Calculated properties

Task: estimate the HSE06 result for CaPdAg4 (space group F-43m).
Answer: average volume per atom 19.7 Å^3/atom

Q: What does LDA give for CaCdSi (space group P4/nmm)?
A: The average volume per atom is 21.5 Å^3/atom.

Q: What does vdW-DF3-opt1 give for Na₂Be₂AsP (space group C2/m)?
A: The average volume per atom is 17.7 Å^3/atom.

Q: What does PET-OMAD-S (machine-learned potential) give for Hg₂CdTe₃ (space group Imm2)?
A: The average volume per atom is 34.5 Å^3/atom.

Q: What does Stillinger-Weber (force field) give for HgZn₄Te₅ (space group I4̄m2) (pressurized to 6 GPa)?
A: The average volume per atom is 26.7 Å^3/atom.

Measurements on BeO (P42/mnm) at ambient pressure find a volume of 6.97 Å³/atom (diffraction).
Q: What does PET-OMat-S (machine-learned potential) give for beta-beryllium monoxide (pressurized to 10 GPa)?
A: The average volume per atom is 7.0 Å^3/atom.

Q: What does PET-OMat-S (machine-learned potential) give for Pt₂Si₃ (space group P6₃/mmc)?
A: The average volume per atom is 16.3 Å^3/atom.

Q: What does r²SCAN+SOC give for SrLiBi (space group P6̄m2)?
A: The average volume per atom is 30.4 Å^3/atom.

Task: estimate the r2SCAN result for CaPdTe (space group I41md).
Answer: average volume per atom 25.2 Å^3/atom

Q: What does PBEsol+D3(BJ) give for BaAu₂GaGe (space group I4̄m2) (under biaxial strain of -2.25% in the (110) plane)?
A: The average volume per atom is 21.5 Å^3/atom.

Q: What does SevenNet-0+D3(BJ) (machine-learned potential) give for Hf₂GeS₄Se₂ (space group Cm) (-0.5% strain applied along the [010] axis)?
A: The average volume per atom is 21.9 Å^3/atom.

Q: What does rev-vdW-DF2 give for Cs₂NaAlCl₆ (space group Fm3̄m)?
A: The average volume per atom is 27.2 Å^3/atom.

Q: What does HSE06 give for CuAl₂Se₄ (space group I4̄2m)?
A: The average volume per atom is 23.4 Å^3/atom.

Q: What does PET-OMAD-S (machine-learned potential) give for BeCd₂SeTe₂ (space group P3m1)?
A: The average volume per atom is 28.2 Å^3/atom.

Task: estimate the SevenNet-l3i5 (machine-learned potential) result for LaZrPt₂Ge₂ (space group P3̄m1).
Answer: average volume per atom 20.4 Å^3/atom

Q: What does r²SCAN+SOC give for Sc₂RuCd₂ (space group I4/mmm)?
A: The average volume per atom is 19.5 Å^3/atom.